## yttrium cobalt aluminum silicide YCo₃AlSi (space group P6̄m2, no. 187)
PBE results
average DOS within approximately ±0.4 eV of the Fermi level: 0.796 states/eV per atom
energy difference ΔE with respect to the P63/mmc ordered configuration: -6.779 meV/atom

## ruthenium cobalt nickel silicide RuCoNi₂Si₈ (space group Cmmm, no. 65), biaxially strained by +0.75% in the (001) plane
r2SCAN results
average DOS within approximately ±0.4 eV of the Fermi level: 0.239 states/eV per atom
E(ε) − E(0): 1.290 meV/atom
direction-averaged in-plane stress σ_ip (positive for tension): 2.284 GPa

## TiMoS₂Se₂ (space group P3m1, no. 156)
LDA results
remark: doubtful: the average over energy may be far from the value at the Fermi level itself, and can even change the other way
average DOS within approximately ±0.4 eV of the Fermi level: 0.300 states/eV per atom

## zirconium titanium molybdenum selenide Zr₂TiMoSe₈ (space group P2/m, no. 10)
LDA results
remark: doubtful: the average over energy may be far from the value at the Fermi level itself, and can even change the other way
average DOS within approximately ±0.4 eV of the Fermi level: 0.469 states/eV per atom

## indium gold oxide InAuO (space group Cmme, no. 67)
PBEsol results
average DOS within approximately ±0.4 eV of the Fermi level: 0.136 states/eV per atom

## rhenium molybdenum selenide ReMoSe₄ (space group P3̄m1, no. 164), in the unit cell of SnMoSe₄
LDA results
average DOS within approximately ±0.4 eV of the Fermi level: 0.422 states/eV per atom

## ordered Si₁.₅Ge₀.₅C (space group P3m1, no. 156), at 6 gigapascals
SCAN results
average DOS within approximately ±0.4 eV of the Fermi level: 0.169 states/eV per atom

## spinel GeFe₂O₄, ferromagnetic
r2SCAN+rVV10 results
average DOS within approximately ±0.4 eV of the Fermi level: 0.386 states/eV per atom
DOS spin polarization near E_F: -98.55 %
maximum local spin moment: 3.633 μB
experiment: GeFe2O4 (Fd-3m): ordered moment = 3 μB (for Fe, give or take 0.1, in a non-coplanar order with six propagation vectors, by neutron diffraction, on a single crystal)

## RuCo4Si10 (space group I4/mmm), -1% biaxial strain in the (001) plane
PBE results
average DOS within approximately ±0.4 eV of the Fermi level: 0.397 states/eV per atom
E(ε) − E(0): 1.316 meV/atom
direction-averaged in-plane stress σ_ip (positive for tension): -1.539 GPa

## ferric phosphate-II, biaxially strained by +1% in the (001) plane
PBE results
remark: doubtful: the average over energy may be far from the value at the Fermi level itself, and can even change the other way
average DOS within approximately ±0.4 eV of the Fermi level: 0.220 states/eV per atom
DOS spin polarization near E_F: -13.92 %

## SnSi5C3Ge3 (space group P3m1)
WC results
average DOS within approximately ±0.4 eV of the Fermi level: 0.127 states/eV per atom

## CoMnVS4 (space group Imma)
WC results
average DOS within approximately ±0.4 eV of the Fermi level: 0.592 states/eV per atom
DOS spin polarization near E_F: 19.96 %
maximum local spin moment: 3.670 μB